Simulation summary

When orthorhombic La4WSe2S in Fmmm is calculated with vdW-DF2 (remark: doubtful: it includes the strain energy of another functional's geometry), the formation energy per atom is -1.25 eV per atom.

When Al2B4N3As3 in Amm2 is calculated with r²SCAN+D3(BJ), the formation energy per atom is -0.20 eV per atom.

When tetragonal Y2Hg2In in P4/mbm is calculated with PET-OMAD-S (machine-learned potential), the formation energy per atom is -0.58 eV per atom.

We ran LDA on rhombohedral Cd5Zn2S6Se in R3m and found that its formation energy per atom is -0.75 eV per atom.

When CaFeOS in Cmc21 is calculated with HSE06, the formation energy per atom is -2.00 eV per atom.

When monoclinic Pb6Ge4Se4TeS5 in Pm is calculated with PBEsol, the formation energy per atom is -0.39 eV per atom.

We ran HSE06 on rhombohedral CsBr3 in R-3m and found that its formation energy per atom is -1.07 eV per atom. Experimentally, CsBr3 (Pnma) has a formation enthalpy of -432.6 kJ/mol (298.15 K, National Bureau of Standards evaluation of measurements).

When trigonal ZrSn3S7Te in P3m1 is calculated with r²SCAN+rVV10, the formation energy per atom is -0.81 eV per atom.

We ran LDA on hexagonal CePdSi in P63/mmc (remark: doubtful: it includes the strain energy of another functional's geometry) and found that its formation energy per atom is -0.83 eV per atom.

When tetragonal ZnAl2Te4 in P-42m is calculated with mBEEF, the formation energy per atom is -0.56 eV per atom.

We ran r2SCAN on orthorhombic ordered Zr0.75Ti0.25Se2 in Imm2 and found that its formation energy per atom is -1.36 eV per atom.

We ran HSE06 on tetragonal KZn4Bi3 in P4/mmm (remark: doubtful: it includes the strain energy of another functional's geometry) and found that its formation energy per atom is -0.09 eV per atom.

We ran LDA on tetragonal Ti2Mn2Co2GaAl in P-4m2 and found that its formation energy per atom is -0.45 eV per atom.

When rhombohedral CdHg2S2Se in R3m is calculated with GAM, the formation energy per atom is -0.16 eV per atom.

We ran rSCAN on ZrSnSi6C4Ge4 in Amm2 (remark: doubtful: it includes the strain energy of another functional's geometry) and found that its formation energy per atom is 0.22 eV per atom.

When α-Mn2O3 in Ia-3 is calculated with LDA, the formation energy per atom is -1.78 eV per atom. As measured, it has a formation enthalpy of -956.9 kJ/mol (bixbyite, 298 K).